Simulation summary

| Crystal | Symmetry | Case | Theory | Remark | Result | experiment |
|---|---|---|---|---|---|---|
| triclinic Sn₃SbI₅Cl₄ | P1̄ | (001) slab | HSE06, as a correction to r2SCAN+rVV10 | - | ionisation energy calculated with HSE06 6.38 eV | - |
| Cd2SiS4 | I-42m | - | r2SCAN+rVV10 | - | calculated density 3.73 g/cc; decomposition energy (negative if stable) 7 meV per atom; cohesive energy of the solid 3.61 eV atom⁻¹ | - |
| triclinic Si₃₁P₂Se₃₂S₃₁ | P1 | - | vdW-DF3-opt2 | - | formation energy per atom -0.5 eV atom⁻¹ | - |
| monoclinic BeIn₂S₄ | Pc | - | r2SCAN+rVV10 | - | formation energy per atom -0.9 eV atom⁻¹ | - |
| TiWB3 | Cmcm | - | r²SCAN | - | formation energy per atom -0.8 eV atom⁻¹ | - |
| orthorhombic BaGd₂NiO₅ | Immm | - | r²SCAN | - | volume per atom 14 A^3/atom | volume = 14.07 Å³/atom (diffraction) |
| alpha-Fe₂SiO₄ | - | - | r2SCAN+U | - | volume per atom 11 A^3/atom | volume = 10.96 Å³/atom (296 K, diffraction) |
| tetragonal SrAgGa₆ | P4/mmm | (112) slab | r²SCAN | - | workfunction 4.1 eV | - |
| orthorhombic SiAsS | Pnna | - | HSE06+D3 | - | volume per atom 22 A^3/atom | - |
| Ni2In2Ge | P-3m1 | (11-21) surface, no spin | r²SCAN | - | surface energy σ 0.8 J/m² | - |
| tetragonal MgCuGa₂ | P4/mmm | - | r²SCAN | - | magnetic moment per atom 0.0 μB/atom | - |
| orthorhombic Ni₆SnSb | Pmm2 | - | r²SCAN | - | formation energy per atom -0.1 eV atom⁻¹ | - |
| orthorhombic PbB₄O₇ | Pmn2₁ | neutral O vacancy | r²SCAN | - | total magnetic moment change ΔM upon vacancy formation 0.00 Bohr magnetons | - |
| La3GeSe2 | Immm | (103) surface | r²SCAN | - | workfunction 2.7 eV | - |
| Ca3Cd2O5 | Immm | - | r2SCAN+rVV10 | - | bulk modulus B 132 GPa | - |
| half-Heusler TiFeSb | - | (331) slab | r²SCAN | - | surface energy σ 1.6 J/m² | - |
| triclinic AgIrO₃ | P1̄ | - | r²SCAN | - | magnetic moment per atom 0.0 μB/atom | - |
| orthorhombic MgZn₃O₄ | Pmc2₁ | - | HSE06 | - | calculated energy band gap 2.8 eV | Mg0.25Zn0.75O (alloy, wurtzite, P63mc): band gap = 3.8 eV (film, 300 K, optical absorption) |
| orthorhombic Cs₈(N₃)₇(OH) | Pmm2 | - | r²SCAN | - | shear modulus G 5 GPa; modulus of elasticity 14 GPa | - |
| hexagonal ThCo₄B | P6/mmm | - | r²SCAN | the magnetic order is undecided | magnetic moment per atom 0.6 μB/atom | - |
| rhombohedral K₃BaSrBi₃S₈ | R3̄m | - | r²SCAN | - | high-frequency dielectric constant ε_∞ (r2SCAN) 6.13 | - |
| cubic Zr₆PtCd | F4₁32 | neutral Cd vacancy | r²SCAN | - | total magnetic moment change ΔM upon vacancy formation 0.00 Bohr magnetons | - |
| cubic Sr₃YBiSe₃ | I4̄3m | - | r²SCAN | - | volume per atom 31 A^3/atom | - |
| cubic Y₄AgHg₃ | Im3̄m | neutral Hg vacancy, under mercury-rich conditions | r²SCAN | - | ΔE_f 1.9 eV | - |
| rhombohedral Mn₄MoN₅ | R3m | neutral N vacancy | r²SCAN | - | total magnetic moment change ΔM upon vacancy formation 0.08 Bohr magnetons | - |
| KGdZn6Ni12O32 | Cm | - | r2SCAN+U | - | calculated density 5.66 g/cc; decomposition energy (negative if stable) 132 meV per atom | - |
| orthorhombic Ca₂Pd₂Ga | Immm | - | r²SCAN | - | magnetic moment per atom 0.0 μB/atom | - |
| AgVP2Se6 | P1 | - | r2SCAN+rVV10 | - | volume per atom 24 A^3/atom | AgVP2Se6 (C2): volume = 23.35 Å³/atom (diffraction) |
| triclinic Li₁₆Zn₈Al₁₆Se₃₇S₂ | P1 | neutral Zn vacancy, under zinc-rich conditions | r2SCAN+rVV10 | - | ΔE_f 0.1 eV | - |
| GeSO4 | Pnma | - | HSE06 | - | calculated minimum direct energy gap 6.23 eV; calculated band gap in the presence of spin-orbit coupling 6.16 eV; calculated density 3.09 g/cc; decomposition energy (negative if stable) 81 meV per atom | - |
| Nb2O5 | Pmmn | - | HSE06 | - | calculated energy band gap 3.6 eV | Nb2O5 (amorphous): band gap = 3.4 eV |
| hexagonal CaMg₂Te₃ | P6₃/mmc | - | r2SCAN+rVV10 | - | formation energy per atom -1.3 eV atom⁻¹ | - |